First-principles data

We ran SevenNet-l3i5 (machine-learned potential) on Rh2CoSb (I4/mmm) (remark: without LO-TO splitting) and found that its highest Γ-point phonon frequency is 183 cm⁻¹.

Experiment gives CrSi2 (P6422) at ambient pressure a highest zone-centre phonon of 456 cm⁻¹ (single crystal, 295 K, circularly polarised Raman). When C40 CrSi$_2$ (#180) (at 5 GPa) is calculated with DFT-PBEsol (remark: without LO-TO splitting), the highest Γ-point phonon frequency is 500 cm⁻¹.

When Li$_2$LuBiTe$_4$ (#10) is calculated with DFT-PBEsol (remark: without LO-TO splitting), the highest Γ-point phonon frequency is 218 cm⁻¹.

When Sr$_2$CaGaN$_3$ (#123) (+5.4% shear strain between [110] and [001]) is calculated with DFT-PBEsol (remark: without LO-TO splitting), the highest Γ-point phonon frequency is 807 cm⁻¹.

When γ′-Ni$_3$Al (#221) (+3.6% biaxial strain in the (110) plane) is calculated with DFT-PBEsol (remark: without LO-TO splitting), the highest Γ-point phonon frequency is 343 cm⁻¹.

We ran DFT-HSE06 on Co$_2$AlGe$_2$ (#164) (-1% biaxial strain in the (0001) plane) (remark: without LO-TO splitting) and found that its highest Γ-point phonon frequency is 371 cm⁻¹.

When rhombohedral KZn2BO3Cl2 (R32) (+1.5% biaxial strain in the (0001) plane) is calculated with SevenNet-l3i5 (machine-learned potential) (remark: without LO-TO splitting), the highest Γ-point phonon frequency is 1184 cm⁻¹.

We ran DFT-PBEsol on Heusler MnIr$_2$Al (remark: without LO-TO splitting) and found that its highest Γ-point phonon frequency is 322 cm⁻¹.

When RbPBr$_6$ (#12) (+1.5% biaxial strain in the (001) plane) is calculated with DFT-PBEsol (remark: without LO-TO splitting), the highest Γ-point phonon frequency is 349 cm⁻¹.

We ran DFT-PBEsol on Na$_2$BaSnCl$_6$ (#146) (on the lattice of Na2SrSnCl6) (remark: without LO-TO splitting) and found that its highest Γ-point phonon frequency is 217 cm⁻¹.

When Al$_2$B$_3$N$_5$ (#160) (at 20 GPa) is calculated with DFT-r2SCAN (remark: without LO-TO splitting), the highest Γ-point phonon frequency is 1288 cm⁻¹.

When Ca3PCl3 (Cmmm) is calculated with DFT-PBEsol (remark: without LO-TO splitting), the highest Γ-point phonon frequency is 276 cm⁻¹.

When Mo4Pd (Fmmm) is calculated with DFT-r2SCAN (remark: without LO-TO splitting), the highest Γ-point phonon frequency is 262 cm⁻¹.

When Ba2CuO3 (Immm) is calculated with DFT-HSE06 (remark: without LO-TO splitting), the highest Γ-point phonon frequency is 464 cm⁻¹.

We ran DFT-PBEsol on beta-HfMo$_2$O$_8$ (#15) (-1% biaxial strain in the (001) plane) (remark: without LO-TO splitting) and found that its highest Γ-point phonon frequency is 1004 cm⁻¹.

When BaPBiO6 (P312) (on the lattice of BaVBiO6) is calculated with DFT-PBEsol (remark: without LO-TO splitting), the highest Γ-point phonon frequency is 668 cm⁻¹.

We ran DFT-PBEsol on CdMgZnSSe2 (Cc) (remark: without LO-TO splitting) and found that its highest Γ-point phonon frequency is 338 cm⁻¹.

When BeNa$_2$I$_3$Br (#8) (on the lattice of BeAg2I3Br) is calculated with DFT-PBEsol (remark: without LO-TO splitting), the highest Γ-point phonon frequency is 502 cm⁻¹.

When Mg$_2$ZnS$_3$ (#193) is calculated with DFT-r2SCAN (remark: without LO-TO splitting), the highest Γ-point phonon frequency is 373 cm⁻¹.

We ran DFT-PBEsol on ScMo$_5$ (#12) (at 3 GPa) (remark: without LO-TO splitting) and found that its highest Γ-point phonon frequency is 300 cm⁻¹.

When BaCaCdSe$_3$ (#63) is calculated with SevenNet-l3i5 (machine-learned potential) (remark: without LO-TO splitting), the highest Γ-point phonon frequency is 194 cm⁻¹.

We ran PET-MAD-S 1.6 (machine-learned potential) on TiMoN (#129) (on the lattice of HfMoN) (remark: without LO-TO splitting) and found that its highest Γ-point phonon frequency is 548 cm⁻¹.

When NaVNiAs$_2$ (#119) is calculated with DFT-PBEsol (remark: without LO-TO splitting), the highest Γ-point phonon frequency is 322 cm⁻¹.

When Si$_3$H$_{12}$GaN (#160) is calculated with PET-MAD-S 1.6+D3(BJ) (machine-learned potential) (remark: without LO-TO splitting), the highest Γ-point phonon frequency is 2291 cm⁻¹.

We ran DFT (LDA) on Ag$_2$HgSiSeTe$_3$ (#8) (remark: without LO-TO splitting) and found that its highest Γ-point phonon frequency is 376 cm⁻¹.

When Ta2Co (I4/mcm) (-1% biaxial strain in the (110) plane) is calculated with PET-OMAD-S (machine-learned potential) (remark: without LO-TO splitting), the highest Γ-point phonon frequency is 301 cm⁻¹.

We ran DFT-r2SCAN on CsSbCl$_6$ (#148) (remark: without LO-TO splitting) and found that its highest Γ-point phonon frequency is 323 cm⁻¹.

We ran DFT-PBEsol on ZrTiSi2 (Amm2) (remark: without LO-TO splitting) and found that its highest Γ-point phonon frequency is 437 cm⁻¹.

When ordered Ga$_{0.75}$Al$_{0.25}$P$_{0.25}$Sb$_{0.75}$ (#8) (-1% biaxial strain in the (010) plane) is calculated with DFT-r2SCAN (remark: without LO-TO splitting), the highest Γ-point phonon frequency is 400 cm⁻¹.

We ran PET-OMAD-S (machine-learned potential) on CaZnGa$_2$Al (#119) (-1.5% biaxial strain in the (001) plane) (remark: without LO-TO splitting) and found that its highest Γ-point phonon frequency is 271 cm⁻¹.

We ran HISS on TiTa$_4$ (#166) (remark: without LO-TO splitting) and found that its highest Γ-point phonon frequency is 185 cm⁻¹.

We ran r2SCAN+rVV10 on Co$_5$SbTe$_2$ (#139) (remark: without LO-TO splitting) and found that its highest Γ-point phonon frequency is 294 cm⁻¹.